Task: estimate the DD-r²SCANH result for CsRbVF2Br4 [I-4m2, #119].
Answer: total magnetic moment per atom 0.11 μ_B/atom

Q: What does r²SCAN give for Zr2Pd2InP [I-42d, #122] (+2.25% equibiaxial strain in (100), other strain components zero)?
A: The median optical transition energy E_med is 2.541 eV, the strain energy per atom is 17.25 meV/atom and the mean in-plane stress (negative in compression) is 5.887 GPa.

Q: What does GGA-PBEsol give for CsIBr6 [P-1, #2] (P-1 before relaxation)?
A: The formation enthalpy is -0.74 eV/atom.

Q: What does r²SCAN give for W2RuPt [Pmmm, #47]?
A: The formation enthalpy is -0.11 eV/atom.

Task: estimate the HSE06 result for Ta4IrAg3 [Pmmm, #47].
Answer: mean atomic volume 16.8 Å³/atom

Q: What does mBEEF give for Fe3Co4Ga [P4/mmm, #123]?
A: The total magnetic moment per atom is 1.87 μ_B/atom.

Task: estimate the r²SCAN result for Hf3Nb2O10 [R-3m, #166].
Answer: mass per unit volume 9.294 g/cm^3, mean distance to the closest neighbouring atom 2.166 angstrom, lattice constant a 3.532 angstrom, c 43.71 angstrom and mean bond length between the Nb site and its 8 nearest neighbours 2.164 angstrom

Task: estimate the HSE06 result for BaGd2S3 [C2/m, #12] (in the BaGd2Se3 lattice).
Answer: D(E) averaged from about 0.4 eV below to about 0.4 eV above EF 0.350 states/eV per atom and maximum atom-resolved spin moment 7.179 μ_B

Q: What does r²SCAN give for Cu2ZnSi2 [C2/m, #12] ((001) plane strained biaxially by +1%)?
A: The longest Cu bond length in the first coordination shell is 2.688 angstrom and the strain component in the direction normal to (001) is -0.871 %.

When GaSe (R3m) at ambient pressure is measured, the band gap is 2.01 eV (295 K, photoluminescence peak).
Task: estimate the DD-r²SCANH result for gamma-GaSe (pressurized to 3 GPa).
Answer: computed direct gap Eg,dir 2.004 eV

Q: What does PBEsol+DMFT give for Ni7Au2 [P-31m, #162]?
A: The maximum dynamically screened moment of a d shell in the paramagnetic state is 0.386 μ_B, the highest instantaneous on-site magnetic moment of the d electrons is 1.034 μ_B and the quasiparticle mass renormalisation is 2.604.

Task: estimate the r²SCAN result for Nb6FePd [Pm-3, #200].
Answer: Voigt-Reuss-Hill Poisson ratio ν_VRH 0.319, aggregate compressional wave velocity VP 5.936 km/s, transverse sound velocity vt of the polycrystalline aggregate 3.062 km/s and Debye temperature (elastic) 399.2 K

Task: estimate the GGA-PBEsol result for A-type La2O3 (under +4.5% shear between [1-100] and [0001]) (remark: doubtful).
Answer: average electron effective mass 1.36 m0

Q: What does SevenNet-0 (machine-learned potential) give for Ni2CuSn [Amm2]?
A: The polycrystalline shear modulus in the Voigt-Reuss-Hill approximation is 34.95 GPa, the VRH-averaged elastic modulus E is 97.41 GPa, the Voigt-Reuss-Hill Poisson ratio ν_VRH is 0.394, the aggregate compressional wave velocity VP is 4.619 km/s, the transverse sound velocity vt of the polycrystalline aggregate is 1.936 km/s and the Debye temperature (elastic) is 274.9 K.

Task: estimate the v2-sregTM result for W5V3 [Cmmm, #65].
Answer: computed electronic band gap 0.00 eV

Q: What does HISS give for HfS2 [P4_2/nmc, #137]?
A: The average electron effective mass is 0.43 m0.

Task: estimate the optB88-vdW result for CaZnGe [P6_3/mmc, #194].
Answer: formation enthalpy -0.60 eV/atom

Task: estimate the GGA-PBEsol result for YNi3B2 [P6/mmm, #191].
Answer: elastic stiffness constant C33 304.9 GPa, elastic stiffness constant C44 124.3 GPa, Voigt-Reuss-Hill Poisson ratio ν_VRH 0.291, aggregate compressional wave velocity VP 6.782 km/s, transverse sound velocity vt of the polycrystalline aggregate 3.679 km/s and Debye temperature (elastic) 551.9 K

Task: estimate the HSE06 result for MgAuF5 [P-1, #2].
Answer: computed electronic band gap 4.37 eV

Q: What does GGA-PBEsol give for Hf3Rh [Pm-3n, #223] (remark: without LO-TO splitting)?
A: The highest optical phonon frequency at Γ is 212 cm^-1.

Task: estimate the SevenNet-0 (machine-learned potential) result for Ca5CrNi2O8 [P4/mmm, #123].
Answer: bulk elastic modulus 129 GPa

Q: What does r²SCAN give for PdPt2NiGe2 [P3m1, #156]?
A: The lattice constant a is 4.008 angstrom, the c is 6.501 angstrom, the mass per unit volume is 12.86 g/cm^3, the mean distance to the closest neighbouring atom is 2.452 angstrom, the smallest first-neighbour distance of platinum is 2.475 angstrom and the longest Pt bond length in the first coordination shell is 2.985 angstrom.

Task: estimate the GGA-PBEsol result for CoPt5Cu4 [P4/mmm].
Answer: mean atomic volume 13.2 Å³/atom

Task: estimate the r²SCAN result for Ti2Tl3 [Fdd2, #43].
Answer: formation enthalpy 0.18 eV/atom